Formula; Space group; System; Method; Remark; Result; measured
cubic InCuAuCo; F4̄3m; -; revPBE; -; magnetic moment 0.16 μB per atom; -
orthorhombic BaSr₃HF₇; Amm2; -; SevenNet-0 (machine-learned potential); -; formation energy -3.47 eV per atom; -
LiBSe2; Cm; at 5 GPa; PBE0; -; computed Eg 0.00 eV; -
2H-stannic sulfide; P3̄m1; +1.6% biaxial strain in the (0001) plane, other dimensions held; PBE+D3(BJ); -; conduction-band effective mass 0.41 m₀; -
tetragonal SnTiSr₂O₆; I4/m; -1.2% biaxial strain in the (001) plane; MACE-MPA-0 (machine-learned potential); -; "total energy per atom referenced to zero strain 3.248 meV atom⁻¹; half-trace of the in-plane stress tensor (compression negative) -3.414 GPa"; -
rock-salt PbTe; Fm-3m; +2% uniaxial strain along [001], other dimensions held; HSE06@PBE; -; computed direct band gap 1.169 eV; unstrained PbTe (rocksalt, Fm-3m): smallest direct gap 0.32 eV (300 K)
SnBiBr; P3m1; -; r2SCAN; doubtful: it includes the strain energy of another functional's geometry; formation energy -0.15 eV per atom; -
LaCu2; P6/mmm; -; r2SCAN; -; mean atomic volume 20.6 Å³ per atom; volume 20.76 Å³/atom (diffraction)
CoPt2PdSi4; Pm; +2% biaxial strain in the (100) plane; r2SCAN; -; density of states within about 0.2 eV of the Fermi energy 0.301 states/eV per atom; -
PtMoSe3Te; -; sheet; LDA; doubtful; EA 5.40 eV; -
TaRu3; Pm-3m; on the lattice of TaCo3; PBE; -; "density of states within about 0.2 eV of the Fermi energy 0.830 states/eV per atom; average band velocity magnitude at EF 6.285 10⁵ m/s"; -
hexagonal NbWP₂Br₂; P6̄m2; +0.8% biaxial strain in the (0001) plane; r2SCAN+rVV10; -; density of states within about 0.2 eV of the Fermi energy 0.694 states/eV per atom; -
rhombohedral ZnHg; R3̄m; -; LDA; doubtful: it relaxed to a cell whose proportions differ from the given one's by over 8%; mean atomic volume 18.4 Å³ per atom; -
GaAlN2; P3m1; +2.4% uniaxial strain along [1-100]; PBE; -; mean atomic volume 11.3 Å³ per atom; -
rhombohedral Li₁₆Sb₂N₈O; R3̄; at 3 GPa; PBE; -; conduction-band effective mass 0.45 m₀; -
CsO3Cl; Pmn21; -; HSE06@PBE; -; computed Eg 6.97 eV; -
monoclinic W₃GeSi₅; Cm; +4.5% shear strain between [001] and [010]; PBE; doubtful; density of states within about 0.2 eV of the Fermi energy 0.121 states/eV per atom; -
trigonal SnGe₆Si; P3m1; -; PW91; -; density of states within about 0.2 eV of the Fermi energy 0.049 states/eV per atom; -
rhombohedral PtSnZrSe₆; R3; +1.6% biaxial strain in the (0001) plane; rev-vdW-DF2; -; "total energy per atom referenced to zero strain 3.517 meV atom⁻¹; half-trace of the in-plane stress tensor (compression negative) 1.420 GPa"; -
tetragonal Cs₂ClBr; P4/mmm; +2.4% biaxial strain in the (001) plane; PBEsol; -; "lattice parameter a 4.253 angstrom; c 8.236 angstrom; density ρ 4.249 g/cm³; average nearest-neighbor distance ⟨dNN⟩ 3.625 angstrom; min. Cs–1NN distance 3.606 angstrom; distance from cesium to the furthest atom in its first coordination sphere 4.256 angstrom"; -
MoS2; -; sheet, +1.6% uniaxial strain in its plane, at right angles to a shortest lattice vector; non-SCC DFTB+LJ (tight binding); without LO-TO splitting; maximum zone-center phonon frequency (no LO-TO splitting) 722 cm⁻¹; -
rhombohedral HgPbTe₂; R3̄m; -; HSE06; -; computed Eg 0.00 eV; -
Mg5Zn2O7; C2/m; +1.5% uniaxial strain along [010]; r2SCAN+D4; -; conduction-band effective mass 0.34 m₀; -
rhombohedral Sn₄S₅Se₃; R3m; -; PET-OMAD-S (machine-learned potential); without LO-TO splitting; maximum zone-center phonon frequency (no LO-TO splitting) 303 cm⁻¹; -